We ran PBE on LuFe6GaGe5 in P-6m2, No. 187 and found that its lattice constant a is 5.038 Å and its lattice constant c is 8.175 Å.

When Nb5CN4 in R-3m, No. 166 (at p = 5 GPa) is calculated with r2SCAN, the lattice constant a is 3.120 Å, the lattice constant c is 38.07 Å, the density is 8.264 g/cm³, the mean distance to the nearest neighbour is 2.186 Å, the shortest distance from N to its first shell of neighbours is 2.183 Å and the longest distance from N to its first shell of neighbours is 2.266 Å.

When BaCaTi2O6 in Pmm2 is calculated with PBE, the lattice constant a is 3.868 Å, the lattice constant b is 7.760 Å, the density is 4.660 g/cm³ and the mean distance to the nearest neighbour is 2.018 Å.

We ran PBE on HfVO4 in P2_1, No. 4 ((010) plane strained biaxially by +3%) and found that its lattice constant a is 5.763 Å, its lattice constant b is 4.603 Å, its lattice constant c is 5.802 Å, its density is 6.911 g/cm³, its mean distance to the nearest neighbour is 1.912 Å and its shortest distance from V to its first shell of neighbours is 1.782 Å.

We ran PBE on SrFe2Al9 in P6/mmm, No. 191 and found that its lattice constant a is 7.985 Å and its lattice constant c is 3.874 Å.

When Ta5NbN6 in Cm, No. 8 is calculated with r2SCAN, the lattice constant a is 10.43 Å, the lattice constant b is 5.823 Å, the lattice constant c is 5.215 Å, the density is 13.10 g/cm³, the mean distance to the nearest neighbour is 2.083 Å and the β of the conventional cell is 120.0 °.

We ran PBEsol on t-Te and found that its lattice constant a is 4.307 Å, its lattice constant c is 5.950 Å and its density is 6.650 g/cm³. In experiments on it, a = 4.45, c = 5.95 Å (hexagonal, helical chains, 295 K) and the density is 6.25 g/cm³ (metallic, 293 K).

When GdTl9S6 in I4/m, No. 87 is calculated with PBE+U, the lattice constant a is 8.332 Å and the lattice constant c is 13.76 Å.

When Ba2ZrSnO6 in Fm-3m, No. 225 is calculated with PBEsol, the lattice constant a is 8.301 Å, the density is 6.742 g/cm³ and the mean distance to the nearest neighbour is 2.244 Å.

When B2 ScPt in Pm-3m, No. 221 is calculated with PBE, the lattice constant a is 3.302 Å, the density is 11.07 g/cm³ and the mean distance to the nearest neighbour is 2.859 Å. Experimentally, it has a = 3.268 Å.

We ran PBEsol on beta-LiAl in Fd-3m and found that its lattice constant a is 6.320 Å, its density is 1.785 g/cm³ and its mean distance to the nearest neighbour is 2.737 Å. Experiment gives LiAl (Fd-3m) a = 6.36 Å and a density of 1.725 g/cm³ (δ, cubic).

We ran PBEsol on Ba2Mn3As2O2 in I-4m2, No. 119 (ε_[110] = -3%, uniaxial) and found that its lattice constant a is 3.966 Å, its lattice constant c is 20.45 Å, its density is 6.413 g/cm³, its mean distance to the nearest neighbour is 2.353 Å, its shortest distance from Ba to its first shell of neighbours is 2.733 Å and its longest distance from Ba to its first shell of neighbours is 2.741 Å.

When InGa2Sb2As in P3m1, No. 156 (at p = 6 GPa) is calculated with r2SCAN, the lattice constant a is 4.207 Å, the lattice constant c is 10.29 Å, the density is 6.026 g/cm³, the mean distance to the nearest neighbour is 2.515 Å and the mean distance from the Sb site to its 4 nearest neighbours is 2.598 Å.

We ran LDA on TiTaSi4 in F222, No. 22 and found that its lattice constant a is 4.751 Å, its lattice constant b is 8.207 Å, its lattice constant c is 8.509 Å, its density is 6.829 g/cm³ and its mean distance to the nearest neighbour is 2.516 Å.

When RuCoSi2 in P4/mmm (-1.5% biaxial strain in the (001) plane) is calculated with PBEsol, the lattice constant a is 2.832 Å, the lattice constant c is 5.590 Å, the density is 8.005 g/cm³, the mean distance to the nearest neighbour is 2.417 Å, the shortest distance from Ru to its first shell of neighbours is 2.495 Å and the longest distance from Ru to its first shell of neighbours is 2.832 Å.

When CoNiSi4 in P4/mmm, No. 123 is calculated with PBEsol, the lattice constant a is 3.775 Å, the lattice constant c is 5.324 Å, the density is 5.033 g/cm³ and the mean distance to the nearest neighbour is 2.301 Å.

When In5AlP6 in Pm is calculated with PBE, the lattice constant a is 7.202 Å, the lattice constant b is 4.157 Å, the lattice constant c is 10.19 Å, the density is 4.286 g/cm³, the mean distance to the nearest neighbour is 2.509 Å and the β of the conventional cell is 90.03 °.

We ran r2SCAN on Sn2Si4CGe5 in Cm, No. 8 (at p = 2 GPa) and found that its lattice constant a is 20.37 Å, its lattice constant b is 3.846 Å, its lattice constant c is 6.793 Å, its density is 4.795 g/cm³, its mean distance to the nearest neighbour is 2.297 Å and its shortest distance from Sn to its first shell of neighbours is 2.232 Å.

When In3Ga2P3As2 in Imm2 (+0.5% biaxial strain in the (001) plane) is calculated with PBEsol, the lattice constant a is 4.099 Å, the lattice constant b is 4.109 Å, the lattice constant c is 28.90 Å, the density is 4.957 g/cm³, the mean distance to the nearest neighbour is 2.480 Å and the shortest distance from In to its first shell of neighbours is 2.539 Å.

When Y2AlSi2 in Immm is calculated with r2SCAN, the lattice constant a is 4.075 Å, the lattice constant b is 5.708 Å, the lattice constant c is 8.748 Å, the density is 4.259 g/cm³, the mean distance to the nearest neighbour is 2.685 Å and the shortest distance from Si to its first shell of neighbours is 2.402 Å. Measurements on it find a = 4.05, b = 5.748, c = 8.663 Å (single crystal, single-crystal X-ray diffraction, on the paper's own axes).

When HfZr2TiN4 in P2/m is calculated with r2SCAN, the lattice constant a is 5.485 Å, the lattice constant b is 3.177 Å, the lattice constant c is 5.519 Å, the density is 8.511 g/cm³, the mean distance to the nearest neighbour is 2.223 Å and the β of the conventional cell is 109.5 °.

We ran PBE on Na2Bi2S3Se in Imm2, No. 44 (ε_[010] = -1.2%, uniaxial) and found that its lattice constant a is 5.736 Å, its lattice constant b is 5.725 Å, its lattice constant c is 11.98 Å, its density is 5.395 g/cm³, its mean distance to the nearest neighbour is 2.838 Å and its shortest distance from Na to its first shell of neighbours is 2.864 Å.

We ran PBEsol on Rb in Im-3m and found that its lattice constant a is 5.573 Å, its density is 1.640 g/cm³ and its mean distance to the nearest neighbour is 4.826 Å. Experimentally, it has a = 5.709 Å (bcc, 292 K) and a density of 1.53 g/cm³ (cubic).

We ran PBEsol on HfTi3O8 in C222 and found that its lattice constant a is 5.397 Å, its lattice constant b is 9.840 Å, its lattice constant c is 5.403 Å, its density is 5.209 g/cm³, its mean distance to the nearest neighbour is 1.937 Å and its shortest distance from Ti to its first shell of neighbours is 1.911 Å.

When Nb2W2SSe7 in Pm, No. 6 ((001) plane strained biaxially by -1%) is calculated with PBE+D3(BJ), the lattice constant a is 5.719 Å, the lattice constant b is 3.306 Å, the lattice constant c is 12.58 Å, the density is 7.945 g/cm³, the mean distance to the nearest neighbour is 2.509 Å and the shortest distance from Se to its first shell of neighbours is 2.528 Å.

When Fe3Co3PtNi5 in Pm, No. 6 (ε_[001] = -2.4%, uniaxial) is calculated with PBEsol, the lattice constant a is 4.990 Å, the lattice constant b is 3.564 Å, the lattice constant c is 7.702 Å, the density is 10.53 g/cm³, the mean distance to the nearest neighbour is 2.409 Å and the shortest distance from Co to its first shell of neighbours is 2.384 Å.

We ran PBE on chalcopyrite CuGaSe2 ((001) plane strained biaxially by +1.5%) and found that its lattice constant a is 5.757 Å, its lattice constant c is 11.07 Å, its density is 5.272 g/cm³, its mean distance to the nearest neighbour is 2.453 Å, its shortest distance from Se to its first shell of neighbours is 2.444 Å and its longest distance from Se to its first shell of neighbours is 2.479 Å. As measured, unstrained CuGaSe2 (I-42d) has a = 5.614 Å. As measured, unstrained CuGaSe2 (chalcopyrite, I-42d) has a density of 5.56 g/cm³.

When Cd2AsPTe6 in Cm, No. 8 (ε_[010] = +1.5%, uniaxial) is calculated with PBE+D3(BJ), the lattice constant a is 6.979 Å, the lattice constant b is 12.34 Å, the lattice constant c is 7.458 Å, the density is 5.932 g/cm³, the mean distance to the nearest neighbour is 2.595 Å and the shortest distance from Te to its first shell of neighbours is 2.451 Å.

We ran PBEsol on TiSi6C7 in R3m, No. 160 ((0001) plane strained biaxially by -0.75%) and found that its lattice constant a is 3.081 Å, its lattice constant c is 53.96 Å, its density is 3.375 g/cm³, its mean distance to the nearest neighbour is 1.889 Å, its shortest distance from Ti to its first shell of neighbours is 1.971 Å and its longest distance from Ti to its first shell of neighbours is 2.056 Å.

When rutile TiO2 in P4_2/mnm, No. 136 ((001) plane strained biaxially by -1%) is calculated with r2SCAN, the lattice constant a is 4.551 Å, the lattice constant c is 2.973 Å, the density is 4.307 g/cm³, the mean distance to the nearest neighbour is 1.949 Å, the shortest distance from O to its first shell of neighbours is 1.949 Å and the longest distance from O to its first shell of neighbours is 1.958 Å. Experimentally, unstrained TiO2 (rutile, P42/mnm) has a = 4.593, c = 2.961 Å and a density of 4.3 g/cm³.

When MgRuP2 in R3m, No. 160 (at p = 1 GPa) is calculated with PBE, the lattice constant a is 3.809 Å, the lattice constant c is 19.65 Å, the density is 3.780 g/cm³, the mean distance to the nearest neighbour is 2.312 Å, the shortest distance from P to its first shell of neighbours is 2.237 Å and the longest distance from P to its first shell of neighbours is 2.520 Å.

We ran PBEsol on W6AlSiC4 in P-6m2, No. 187 (ε_[1-100] = -1%, uniaxial) and found that its lattice constant a is 3.044 Å, its lattice constant c is 17.93 Å, its density is 13.83 g/cm³, its mean distance to the nearest neighbour is 2.213 Å, its shortest distance from W to its first shell of neighbours is 2.086 Å and its longest distance from W to its first shell of neighbours is 2.191 Å.